DFT (LDA) gives ordered Cd₀.₇₅Hg₀.₂₅Te (space group P4̄3m, No. 215) ((001) in-plane biaxial strain of +1%) a volume per atom of 33.4 Å3/atom. GFN1-xTB (tight binding) gives ordered Sn₀.₁₂₅Si₀.₈₇₅ (space group Pm, No. 6) ((001) in-plane biaxial strain of -1.5%) a volume per atom of 22.6 Å3/atom. rev-vdW-DF2 gives MnPbCl6 (space group R3) a volume per atom of 25.5 Å3/atom. DFT-r2SCAN predicts that CaMgTi₂P₄ (space group P4/mmm, No. 123) has a volume per atom of 18.0 Å3/atom. DFT (LDA) gives CdZnSe2 (space group P3m1) a volume per atom of 24.2 Å3/atom. MACE-MPA-0 (machine-learned potential) predicts that In5AlP6 (space group P-4m2) (+2.4% uniaxial strain along [001]) has a volume per atom of 25.7 Å3/atom. revPBE gives cubic perovskite CsPbI₃ a volume per atom of 55.5 Å3/atom. Measurements on CsPbI3 (Pnma) find a volume of 44.51 Å³/atom (295 K, diffraction). DFT-PBE predicts that YGaSc2In2N6 (space group C2) (at 2 GPa) has a volume per atom of 12.3 Å3/atom. DFT-PBEsol gives Al2InGaO6 (space group P-6m2) a volume per atom of 10.9 Å3/atom. DFT-PBE gives Pd₂AgSn₂ (space group P3m1, No. 156) a volume per atom of 20.4 Å3/atom. DFT-PBE gives AgGaB₄C₄ (space group P2/m, No. 10) a volume per atom of 10.6 Å3/atom. SevenNet-l3i5 (machine-learned potential) gives BAlP2 (space group P-4m2) a volume per atom of 14.9 Å3/atom. DFT-PBE predicts that TiV₄Si₃ (space group I4/mcm, No. 140) has a volume per atom of 13.4 Å3/atom. MACE-MPA-0 (machine-learned potential) predicts that V2MoRu (space group Fm-3m) (at 6 GPa) has a volume per atom of 13.8 Å3/atom. DFT-PBE gives Li₂Pt (space group P6/mmm, No. 191) a volume per atom of 13.6 Å3/atom. Experiment gives Li2Pt (P6/mmm) a volume of 13.46 Å³/atom (diffraction). DFT-PBEsol gives LiMgPt₄ (space group P6̄, No. 174) ((0001) in-plane biaxial strain of +2.4%) a volume per atom of 15.1 Å3/atom. DFT-PBEsol predicts that PbFCl-type ZrOS has a volume per atom of 13.4 Å3/atom. Experimentally, ZrOS (P213) has a volume of 15.40 Å³/atom (diffraction). PET-OMAD-S (machine-learned potential) gives K3NaCu4Mo4N8 (space group I-4m2) (at 4.5 GPa) a volume per atom of 14.9 Å3/atom. PBE+D3(BJ) predicts that In4S3Se3 (space group P2/m) has a volume per atom of 24.1 Å3/atom. DFT-PBE predicts that ZrGe₃O₈ (space group Cm, No. 8) has a volume per atom of 12.2 Å3/atom. PET-OMat-S (machine-learned potential) predicts that CaZrAl₈ (space group C2/m, No. 12) has a volume per atom of 19.3 Å3/atom. PET-OMat-S (machine-learned potential) gives Ge (space group Ia-3) (-1% biaxial strain in the (111) plane) a volume per atom of 21.5 Å3/atom. As measured, unstrained Ge (Fd-3m) has a volume of 22.64 Å³/atom (298 K, diffraction). DFT-PBEsol gives In4PSb3 (space group P-4m2) a volume per atom of 32.1 Å3/atom. DFT-PBE predicts that Pb₃S₂Se (space group P3̄m1, No. 164) ([0001] axis strained uniaxially by +1.5%) has a volume per atom of 28.1 Å3/atom.